Calculated properties

Compound & Space group & Case & Theory & Remark & Result & experiment \\
\hline
EuGe2-type CaSi2 & P-3m1 & - & DFT-PBE & - & unit cell dimension a 3.896 Å; cell length c 4.943 Å; mass per unit volume 2.460 g/cc; mean nearest-neighbour (NN) spacing 2.618 Å; mean Si–neighbor distance (3 nearest neighbors) 2.407 Å & a = 3.85, c = 5.2 Å (diffraction); CaSi2 (R-3m): density = 2.5 g/cm³ (298 K) \\
lead tin selenide Pb$_{2}$SnSe$_{3}$ & P$\bar{3}$m1 & (11$\bar{2}$0) face, 4.3 Å thick film & DFT-HSE06 & - & theoretical E$_{g}$^dir 2.011 eV & Pb2SnSe3 (alloy, Fm-3m): band gap = 0.1 eV (film, doped, 2 K, infrared Landau-level magneto-spectroscopy) \\
alpha-lithium nitride & - & (10$\bar{1}$0) face, 12.5 Å thick film & PET-OMat-S (machine-learned potential) & - & E$_{surf}$ 0.5 J m⁻² & - \\
BaSrSnTiO6 & F-43m & - & DFT-PBE & - & atomic volume 13 Å^3/atom & - \\
wurtzite cadmium telluride & - & (11$\bar{2}$0) face, 11.5 Å thick film & optB88-vdW & - & E$_{surf}$ 0.3 J m⁻² & - \\
Ir$_{2}$SbAsS$_{2}$ & P2$_{1}$ & (001) face, 17.7 Å thick film & DFT-PBEsol & - & E$_{surf}$ 1.4 J m⁻² & - \\
W$_{2}$GeSi$_{3}$ & Amm2 & - & PET-OMAD-S (machine-learned potential) & - & Hill shear modulus 161.3 GPa; E$_{VRH}$ 384.4 GPa; Voigt-Reuss-Hill Poisson ratio ν$_{VRH}$ 0.192; longitudinal wave velocity of the polycrystalline aggregate 6.331 km s⁻¹; shear sound speed (polycrystalline) 3.910 km s⁻¹; Debye temperature from elastic wave velocities 535.8 K & - \\
tantalum molybdenum sulfide TaMoS$_{4}$ & Pm & - & DFT (LDA) & doubtful & electronic DOS in a window of about ±0.4 eV centered on the Fermi energy 0.421 states/eV per atom & - \\
MoSi2-type Ti$_{2}$Pd & I4/mmm & (110) face, 8.8 Å thick film & DFT (LDA) & - & E$_{vac}$ − E$_{F}$ 3.9 eV & - \\
In$_{2}$Ga$_{2}$N$_{2}$AsP & Pm & Si$_{N}$ center (site 2 of 4), substituted fraction x = 1/6 & DFT-PBE & - & unit cell dimension a 6.346 Å; lattice parameter b 11.43 Å; cell length c 6.580 Å; mean separation between the doped site and its nearest neighbour (NN) 2.367 Å; ΔV$_{atom}$/V$_{atom}$ 4.752 % & - \\
PtPdGeSi & Pm & - & DFT-PBEsol & - & electronic DOS in a window of about ±0.4 eV centered on the Fermi energy 0.272 states/eV per atom & - \\
Hf$_{2}$ZrCN$_{2}$ & Imm2 & V$_{Zr}^{×}$ center, biaxial ε$_{∥}$ = -1%, (001) plane in the ordered lattice's basis, cell size 30 atoms, μ$_{i}$ at pure-element values & DFT (LDA) & - & formation enthalpy 4.8 eV & - \\
Si$_{8}$GeC$_{7}$ & Pm & - & DFT-PBEsol & doubtful: it includes the strain energy of another functional's geometry & formation enthalpy 0.4 eV/atom & - \\
tungsten molybdenum silicide W$_{2}$MoSi$_{6}$ & C222 & (001) face, 6.6 Å thick film & DFT-PBEsol & - & E$_{vac}$ − E$_{F}$ 4.4 eV & - \\
α-Mg3Bi2 & P-3m1 & (11-20) surface, 9.4 Å film & PET-OMat-S (machine-learned potential) & - & E$_{surf}$ 0.4 J m⁻² & - \\
copper titanium germanide CuTiGe & Cmcm & - & DFT-PBE & - & electronic DOS in a window of about ±0.2 eV centered on the Fermi energy 0.687 states/eV per atom & - \\